DFT (PBEsol) predicts that CdK<sub>2</sub>Se<sub>2</sub>O<sub>6</sub> in R-3m (remark: without LO-TO splitting) has a top zone-centre optical mode of 798 1/cm.
PET-MAD-S 1.6+D3(BJ) (machine-learned potential) predicts that cubic BaZrO3 in Pm-3m (+2.4% biaxial strain in the (110) plane) (remark: without LO-TO splitting) has a top zone-centre optical mode of 480 1/cm. In the lab, unstrained BaZrO3 (cubic perovskite, Pm-3m) shows a highest zone-centre phonon of 520 cm⁻¹ (ceramic, IR spectroscopy).
r2SCAN meta-GGA gives sulvanite-type copper tantalum selenide (uniaxially strained by +2.4% along [111], zero transverse strain) (remark: without LO-TO splitting) a top zone-centre optical mode of 279 1/cm.
PET-MAD-S 1.6 (machine-learned potential) predicts that Ga<sub>5</sub>N<sub>4</sub>As in I-4m2 (remark: without LO-TO splitting) has a top zone-centre optical mode of 646 1/cm.